r2SCAN meta-GGA gives trigonal V<sub>2</sub>C [P-3m1, trigonal] (constrained to the Ta<sub>2</sub>C lattice) a density of states within about 0.2 eV of the Fermi energy of 0.868 states/eV per atom and a Fermi velocity averaged over the Fermi surface of 1.707 10⁵ m/s.
MACE-MPA-0 (machine-learned potential) predicts that monoclinic KInP<sub>2</sub>O<sub>7</sub> [C2, monoclinic] (remark: without LO-TO splitting) has a highest-frequency Γ mode without LO–TO splitting of 1046 cm-1.
SevenNet-0 (machine-learned potential) gives monoclinic MnZnSb<sub>2</sub>O<sub>7</sub> [C2, monoclinic] a volume of 15.0 Å^3/atom.
DFT (PBE) gives anatase HfO2 [I41/amd] (-1% biaxial strain in the (001) plane) (remark: without LO-TO splitting) a highest-frequency Γ mode without LO–TO splitting of 660 cm-1. Experimentally, unstrained HfO2 (monoclinic, P21/c) has a highest zone-centre phonon of 774 cm⁻¹ (highest Raman-active mode, Raman spectroscopy).
DFT (PBE) predicts that orthorhombic ordered PbHf<sub>0.5</sub>Ti<sub>0.5</sub>O<sub>3</sub> [Pmm2, orthorhombic] (ε<sub>biax</sub> = -1.6% in the (001) plane) (remark: doubtful) has an orientationally averaged effective hole mass (harmonic average) of 0.546 m_e.
DFT-LDA gives monoclinic YAl<sub>3</sub>O<sub>6</sub> [C2/m, monoclinic] (remark: doubtful: it includes the strain energy of another functional's geometry) an E<sub>f</sub> of -3.45 eV atom⁻¹.
DFT (PBE) predicts that cubic diamond (C) has a theoretical energy band gap of 4.16 eV. Measurements on it find a band gap of 5.47 eV (diamond).
PBEsol+D3(BJ) predicts that orthorhombic Al<sub>3</sub>B<sub>5</sub>N<sub>8</sub> [Amm2, orthorhombic] has a m<sub>e</sub>* of 0.51 m_e.
vdW-DF-C09 predicts that α-Ti [P6<sub>3</sub>/mmc, hexagonal] (ε<sub>biax</sub> = -0.8% in the (0001) plane) has a min. optical phonon freq. at Γ (imag. as negative) of 123.3 cm-1.
DFT-LDA gives Pd7Se2 [P21/c] (-3.6% biaxial strain in the (010) plane) a density of states within about 0.4 eV of the Fermi energy of 0.574 states/eV per atom.
rigid-ion Morse (force field) gives tetragonal Sr<sub>2</sub>ZrSnO<sub>6</sub> [I4/m, tetragonal] (remark: without LO-TO splitting) a highest-frequency Γ mode without LO–TO splitting of 903 cm-1.
DFT (PBE) gives ferroelectric LiTaO<sub>3</sub> (starting from the monoclinic Cc structure) a theoretical energy band gap of 3.71 eV. In experiments on it, the band gap is 4.7 eV.
DFT (PBEsol) gives skutterudite IrSb<sub>3</sub> a ν<sub>H</sub> of 0.255, a v<sub>L</sub> (polycrystal) of 4.585 km s⁻¹, a transverse acoustic velocity v<sub>T</sub> in polycrystalline form of 2.630 km s⁻¹ and a Debye characteristic temperature from elastic data of 297.6 K. When it is measured, the longitudinal speed of sound is 4675 m/s (skutterudite, 298 K, ultrasonic), the transverse speed of sound is 2717 m/s (skutterudite, 298 K, ultrasonic) and the Debye temperature is 303 K (skutterudite).
DFT (PBEsol) gives tetragonal HfVO<sub>4</sub> [P-42<sub>1</sub>m, tetragonal] (FM state) a theoretical energy band gap of 0.00 eV.
r2SCAN meta-GGA gives a two-dimensional structure of Ga3TeSeS an average nearest-neighbor distance of 2.431 Å, a thickness between the outermost atoms of 5.204 Å, a lattice constant a of 3.827 Å, a lattice constant b of 19.74 Å and a mean distance between the gallium site and the 4 closest atoms of 2.479 Å.
PBE+D3 gives trigonal ordered SnSSe<sub>0.5</sub>Te<sub>0.5</sub> [P3m1, trigonal] ((0001) biaxial strain, ε<sub>∥</sub> = +2%, ε<sub>⊥</sub> = 0) a density of states within about 0.2 eV of the Fermi energy of 0.229 states/eV per atom, a ΔE vs. the undeformed cell of 7.252 meV/atom and a mean in-plane stress (negative in compression) of 2.140 GPa.